DFT results

SiGeC2 (P-4m2), (100) face, 7.9 Å thick hydrogen-passivated film
functional: r2SCAN
calculated E_g^dir: 2.597 eV

VMn7CN (P4/mmm)
functional: MACE-MPA-0 (machine-learned potential)
heat of formation: -0.16 eV per atom

GaAlP2 (P-4m2), Hg_{Ga} defect, substituted fraction x = 1/8
functional: PBEsol
lattice constant a: 3.873 angstrom
lattice parameter c: 5.471 angstrom
⟨d_NN⟩ (dopant site, 4-fold coordination): 2.500 angstrom
volume change per atom: 1.140 %

HfTiS4 (C2/c), sheet, 2 layers
functional: PBE+D3(BJ)
energy of cleavage: 0.48 J/m²

melilite-type La2Si3N4O3, (100) face, film 7.8 angstroms in thickness
functional: r2SCAN
electron affinity χ: 1.86 eV

CsTlP2S6 (Imm2), (100) face, film 14.2 angstroms in thickness
functional: PET-OMat-S (machine-learned potential)
surface energy γ: 0.05 J/m²

GST124 (GeSb2Te4), Vac_{Te}^0 defect (next to 3 Ge) in a sheet, relative to the pure elements, supercell of 28 atoms
functional: BLYP
remark: doubtful: it includes the strain energy of another functional's geometry
ΔE_f: 1.73 eV

platinum(II) sulfide (PtS) (P4_2/mmc), at a (001) biaxial strain of -1%
functional: mBJ
calculated widest DOS gap near the Fermi level E_F: 0.854 eV
calculated energy gap between occupied and unoccupied states: 0.854 eV
lab value: PtS (tetragonal, B17, P42/mmc): band gap = 0.64 eV (polycrystal, thermal gap, p-type)

InGaS2 (P63mc), sheet, 3 layers
functional: PET-OMat-S+D3(BJ) (machine-learned potential)
energy of cleavage: 0.31 J/m²

Mg3ZnO4 (C2/m), Ga substituting for Zn, 1 in 4
functional: SevenNet-l3i5 (machine-learned potential)
ΔE_sub: 1.30 eV

In7GaAsSb7 (P1), Te_{Sb} defect (site 2 of 7), substituted fraction x = 1/14
functional: PBEsol
calculated energy gap between occupied and unoccupied states: 0.000 eV

Mn2AlB2 MAB phase (Cmmm), (100) surface, 5.8 Å film
functional: PBE
surface energy γ: 3.13 J/m²

W2S3Te (P3m1), neutral S vacancy (site 3 of 3), 24-atom cell
functional: PBE0
remark: doubtful
net μ_spin per cell: 0.006 μ_B

SnGe (Pmma), (001) face, 18.5 Å thick hydrogen-passivated film
functional: r²SCAN+SOC
electronic DOS in a window of about ±0.2 eV centered on the Fermi energy: 0.034 states/eV per atom

PtAu (P4/mmm), Vac_{Au}^0 defect, calculated in a cell of 32 atoms
functional: PW91
remark: doubtful
electronic DOS in a window of about ±0.4 eV centered on the Fermi energy: 0.850 states/eV per atom

L12 AuCu3 (Pm-3m), (111) surface, 12.9 Å film
functional: r2SCAN
vacuum work function: 4.87 eV

AgCuI2 (P2_1/m), atomically thin sheet, 1-layer slab
functional: PBE+D3(BJ)
calculated E_g^dir: 1.766 eV

TaNO (C2/m), (110) surface, 3.7 Å film
functional: PBEsol
IP: 6.40 eV

wurtzite InN (P63mc), Ga substituting for In, 1 in 18
functional: PBE
lattice constant a: 3.562 angstrom
lattice parameter c: 5.762 angstrom
⟨d_NN⟩ (dopant site, 4-fold coordination): 2.013 angstrom
volume change per atom: -1.647 %

Pb2TiHfO6 (Pmm2), Vac_{O}^0 defect (site 4 of 5), calculated in a cell of 30 atoms
functional: LDA
mean outward displacement of first-shell atoms from the defect site: 0.183 angstrom
maximum displacement of a host atom from its unrelaxed position: 0.268 angstrom

YSc2Al3N6 (P2/m)
functional: PET-MAD-S 1.6 (machine-learned potential)
bulk modulus: 177 GPa

ReRuB4 (P-6m2), Cu_{Ru} defect, substituted fraction x = 1/4
functional: LAK
electronic DOS in a window of about ±0.4 eV centered on the Fermi energy: 0.186 states/eV per atom

rock salt lanthanum antimonide (Fm-3m), (110) face, film 4.6 angstroms in thickness
functional: PBE
electron affinity χ: 3.18 eV

W2GeSi3 (Amm2)
functional: PBE
remark: doubtful
electronic DOS in a window of about ±0.2 eV centered on the Fermi energy: 0.125 states/eV per atom

cubic perovskite CsCdF3 (Pm-3m), O substituting for F, 8.33% O
functional: PBE
net μ_spin per cell: 1 μ_B
largest single-site spin moment (m_max): 0.920 μ_B

Ge5Si3C2 (Cm), (010) face, film 5.5 angstroms in thickness
functional: PET-MAD-S 1.6 (machine-learned potential)
surface energy γ: 1.05 J/m²

CuPt-ordered In2PAs, (11-20) face, film 8.5 angstroms in thickness
functional: PBE
remark: doubtful: it includes the strain energy of another functional's geometry
surface energy γ: 0.49 J/m²

Pt2GeSi (Pmn2_1), (100) face, film 3.6 angstroms in thickness
functional: PBEsol
surface energy γ: 1.13 J/m²

In2SeS (P6_3mc), atomically thin sheet, N = 3 layers
functional: PBE+D3
remark: doubtful
electron affinity χ: 5.07 eV

epsilon-gallium selenide
functional: PBE+D3(BJ)
heat of formation: -0.57 eV per atom
lab value: formation enthalpy = -159 kJ/mol (298 K)

LaB5P (P4mm), (110) face, film 5.9 angstroms in thickness
functional: PBE
vacuum work function: 4.09 eV

Hf3TiO8 (P-43m), Si_{Ti} defect, substituted fraction x = 1/4
functional: PBE
lattice constant a: 5.064 angstrom
⟨d_NN⟩ (dopant site, 4-fold coordination): 1.685 angstrom
volume change per atom: -0.609 %